Simulation summary

Ag2CO3 (C2/m), at 7.5 GPa
functional: r²SCAN
average volume per atom: 11.4 A^3/atom
observed: Ag2CO3 (P21/m) at ambient pressure: volume 12.57 Å³/atom (diffraction)

zinc-blende GaAs, +1% [111] uniaxial strain
functional: MACE-MPA-0 (machine-learned potential)
average volume per atom: 23.8 A^3/atom
observed: unstrained GaAs (F-43m): volume 22.59 Å³/atom (diffraction)

monoclinic NiCuAl (Cm, No. 8)
functional: GGA-PBE
average volume per atom: 12.4 A^3/atom

B2 RuAl, at 4 gigapascals
functional: SCAN
average volume per atom: 12.8 A^3/atom
observed: RuAl (Pm-3m) at ambient pressure: volume 13.39 Å³/atom (diffraction)

monoclinic TaTiV2O8 (Cm, No. 8)
functional: MACE-MPA-0 (machine-learned potential)
average volume per atom: 12.8 A^3/atom

tetragonal PtPb4 (P4/nbm, No. 125), at 6 gigapascals
functional: EAM (force field)
average volume per atom: 26.0 A^3/atom
observed: PtPb4 (P4/nbm) at ambient pressure: volume 26.55 Å³/atom (diffraction)

K2TeBrF6 (Fm-3m), at 4 GPa
functional: r²SCAN
average volume per atom: 20.2 A^3/atom

orthorhombic ordered Mg0.75Zn0.25O (Imm2, No. 44)
functional: rigid-ion Morse (force field)
average volume per atom: 11.2 A^3/atom

HgIn2Se4 (I-4)
functional: GGA-PBE
average volume per atom: 30.5 A^3/atom
observed: volume 28.00 Å³/atom (diffraction)

trigonal Te, under biaxial strain of -1.6% in the (0001) plane
functional: PET-MAD-S 1.6+D3(BJ) (machine-learned potential)
average volume per atom: 34.3 A^3/atom
observed: unstrained Te (P3221): volume 33.77 Å³/atom (diffraction)

β-K2Hg3Sn2S8
functional: GGA-PBEsol
average volume per atom: 27.5 A^3/atom
observed: K2Hg3Sn2S8 (Aea2): volume 27.20 Å³/atom (293 K, diffraction)

cubic Na3SbSe4 (I-43m, No. 217), under biaxial strain of +1.2% in the (001) plane
functional: PBE+D3(BJ)
average volume per atom: 25.1 A^3/atom
observed: unstrained Na3SbSe4 (I-43m): volume 26.38 Å³/atom (diffraction)

monoclinic Ba4InNbO8 (C2/m, No. 12)
functional: r²SCAN
average volume per atom: 16.6 A^3/atom

trigonal GeSi5 (P3m1, No. 156), -1% [0001] uniaxial strain
functional: Tersoff (force field)
average volume per atom: 20.3 A^3/atom

tetragonal LaTaO4 (P-4m2, No. 115)
functional: GGA-PBEsol
average volume per atom: 12.3 A^3/atom
observed: LaTaO4 (Cmc21): volume 13.72 Å³/atom (diffraction)

Ti2GaAl (P4/mmm), +1.5% uniaxial strain along [110]
functional: GGA-PBE
average volume per atom: 16.1 A^3/atom

LaScO3 (P3m1)
functional: DFT-LDA
average volume per atom: 13.1 A^3/atom
observed: LaScO3 (Pnma): volume 13.31 Å³/atom (diffraction)

trigonal CuSbCl2I2 (P3m1, No. 156), at 3 gigapascals
functional: PBE+D3(BJ)
average volume per atom: 25.4 A^3/atom

CaF2-type PtGa2, under biaxial strain of +0.8% in the (001) plane
functional: DFT-LDA
average volume per atom: 16.9 A^3/atom
observed: unstrained PtGa2 (Fm-3m): volume 17.21 Å³/atom (diffraction)

monoclinic ordered Hf0.5Zr0.5O2 (Pc, No. 7)
functional: MACE-MPA-0 (machine-learned potential)
average volume per atom: 11.5 A^3/atom

monoclinic Pb2MnS3 (C2/m, No. 12), under biaxial strain of +0.8% in the (100) plane
functional: GGA-PBEsol
average volume per atom: 22.4 A^3/atom

rhombohedral ZrSn3S8 (R-3m, No. 166), -1% [0001] uniaxial strain
functional: GGA-PBE
average volume per atom: 24.3 A^3/atom

trigonal LiScS2 (P3m1, No. 156), under biaxial strain of -1% in the (0001) plane
functional: SevenNet-0+D3(BJ) (machine-learned potential)
average volume per atom: 20.3 A^3/atom

orthorhombic Ta2NbP3 (Pmc2_1, No. 26)
functional: GGA-PBE
average volume per atom: 16.3 A^3/atom